Simulation summary

MACE-MPA-0 (machine-learned potential) gives orthorhombic MnFe2CoNi8 intermetallic (space group Pmmm, orthorhombic) (remark: without LO-TO splitting) a highest-frequency Γ mode without LO–TO splitting of 265 cm^-1. PBEsol predicts that Ga3Al2Sb5 (space group R3m) has a V/N of 29 Å³ per atom. r2SCAN+rVV10 predicts that orthorhombic AsB2Ga2N3 (space group Pmm2, orthorhombic) (remark: doubtful) has a directionally averaged hole effective mass (harmonic mean) of 1.409 mₑ. PBE predicts that monoclinic iridium platinum titanium silicide IrPt2TiSi4 (space group Pm, monoclinic) has a crystallographic density Dx of 10.06 g/cm^3, a ⟨dNN⟩ of 2.454 Å, an a of 5.531 Å, a b-axis lattice constant of 3.557 Å, a unit-cell parameter c of 6.227 Å and a conventional unit-cell parameter β of 90.51 °. PET-MAD-S 1.6 (machine-learned potential) gives In (space group Pm-3m) a V/N of 28 Å³ per atom. When In (I4/mmm) is measured, the volume is 25.49 Å³/atom (diffraction). PET-OMAD-S+D3(BJ) (machine-learned potential) gives zinc-blende BP (space group F-43m) a polycrystalline shear modulus in the Voigt-Reuss-Hill approximation of 136.8 GPa, a Young's modulus (Voigt–Reuss–Hill average) of 321.9 GPa, an elastic tensor component C11 of 308.2 GPa, an elastic tensor component C12 of 94.64 GPa, an elastic tensor component C44 of 161.4 GPa and a Hill-averaged Poisson ratio of 0.176. Measurements on it find a shear modulus of 136 GPa, a Young's modulus of 362 GPa (polycrystal, nanoindentation), a C11 of 354 GPa (single crystal, picosecond interferometry at room temperature), a C12 of 100 GPa (293 K), a C44 of 160 GPa (zincblende, 298 K, Brillouin scattering) and a Poisson's ratio of 0.19. rSCAN predicts that a freestanding sheet of cadmium selenide CdSe (remark: doubtful) has a valence band maximum below the vacuum level of 5.8 eV. PBEsol gives CuPt-ordered InGaSb2 (space group R3m) an a of 4.465 Å, a unit-cell parameter c of 21.96 Å, a crystallographic density Dx of 5.624 g/cm^3 and a ⟨dNN⟩ of 2.694 Å. r2SCAN+D3(BJ) predicts that NbSnS2Se2 (space group P3m1) has a formation energy per atom of -0.8 eV/atom. r2SCAN+D3(BJ)-ATM predicts that cubic O4SiTi (space group F-43m, cubic) has a polycrystalline shear modulus in the Voigt-Reuss-Hill approximation of 27.37 GPa, a Young's modulus (Voigt–Reuss–Hill average) of 76.41 GPa, an elastic tensor component C11 of 146.3 GPa, an elastic tensor component C12 of 110.4 GPa and an elastic tensor component C44 of 36.28 GPa. PET-MAD-S 1.6 (machine-learned potential) gives HfNbGe4 (space group F222) a lowest zone-centre optic mode frequency (negative when imaginary) of 92.58 cm^-1. PBE+D3(BJ) predicts that SnReS2Se2 (space group P3m1) has a crystallographic density Dx of 6.977 g/cm^3, a ⟨dNN⟩ of 2.545 Å, an a of 3.488 Å, a unit-cell parameter c of 11.90 Å and a mean distance between the tin site and the 6 closest atoms of 2.642 Å.